DFT results

## LiNbO3 (space group P4mm)
GW (G₀W₀@PBE) results
theoretical band gap: 3.38 eV
experiment: LiNbO3 (R3c): band gap = 4.0 eV (approximate value)

## BaSb2O6 (space group P-31m), -0.8% biaxial strain in the (0001) plane
SevenNet-0 (machine-learned potential) results
volume: 16.2 Å³/atom
experiment: unstrained BaSb2O6 (P-31m): volume = 15.59 Å³/atom (294 K, diffraction)

## tetragonal In2 Zn1 (space group I4/mcm), +1.6% uniaxial strain along [001]
DFT (PBE) results
volume: 23.1 Å³/atom

## Ga2 S1 Se1, sheet
r2SCAN meta-GGA results
remark: doubtful
ionization energy: 6.34 eV

## trigonal Au1 Cu1 Sn2 (space group P-3m1), -0.8% biaxial strain in the (10-10) plane
DFT (PBE) results
lattice constant c: 5.293 Å
density: 9.690 g/cm³
mean distance to the nearest neighbour: 2.706 Å
shortest distance from Cu to its first shell of neighbours: 2.646 Å
longest distance from Cu to its first shell of neighbours: 2.775 Å
strain normal to the (10-10) plane: 1.033 %
experiment: unstrained Au1 Cu1 Sn2 (P-3m1): a = 4.26, c = 5.269 Å (single crystal, X-ray diffraction)

## Cu2NiSn (space group Amm2)
SevenNet-0 (machine-learned potential) results
remark: without LO-TO splitting
top optical phonon: 227 cm-1

## hexagonal Mo1 S1 Se1 (space group P63mc), +1.6% uniaxial strain along [1-100]
DFT-LDA results
remark: without LO-TO splitting
top optical phonon: 445 cm-1
experiment: Mo1 S1 Se1 (Janus 2H-type monolayer, P3m1): highest zone-centre phonon = 441 cm⁻¹ (monolayer, 298 K, Raman)

## rock-salt AgBr (space group Fm-3m)
WC results
theoretical band gap: 0.47 eV
experiment: band gap = 2.7 eV (rock-salt)

## YNbO4 (space group P-4m2)
DFT-LDA results
lowest optical phonon at the zone centre (negative if imaginary): -194.3 cm⁻¹

## orthorhombic Cr1 Mn1 Ti1 (space group Amm2)
DFT (PBE) results
energy of formation: -0.18 eV/atom

## rutile-type ZrO2 (space group P42/mnm)
DFT (PBE) results
lattice constant a: 4.903 Å
lattice constant c: 3.266 Å
density: 5.212 g/cm³
mean distance to the nearest neighbour: 2.117 Å
experiment: ZrO2 (baddeleyite, P21/c): density = 5.82 g/cm³ (mineral)

## rhombohedral As1 O8 P1 Pb3 (space group R3m)
vdW-DF-cx results
remark: doubtful
hole mass (harmonic mean over directions): 1.843 m_e

## K2NaBiF6 (space group P4/mmm)
DFT (PBEsol) results
remark: without LO-TO splitting
top optical phonon: 437 cm-1

## orthorhombic Ca1 O6 Sr1 Ti2 (space group Pmm2), +1.5% uniaxial strain along [100]
MACE-MPA-0 (machine-learned potential) results
volume: 12.3 Å³/atom

## BaSrMn2O6 (space group P-6m2), +1.2% uniaxial strain along [1-100]
r2SCAN meta-GGA results
remark: not the ground state
theoretical band gap: 1.19 eV

## rock salt yttrium(III) nitride (space group Fm-3m), -1.6% uniaxial strain along [110]
B3LYP results
theoretical smallest direct gap: 1.993 eV
experiment: unstrained YN (Fm-3m): smallest direct gap = 1.45 eV (powder, optical absorption edge)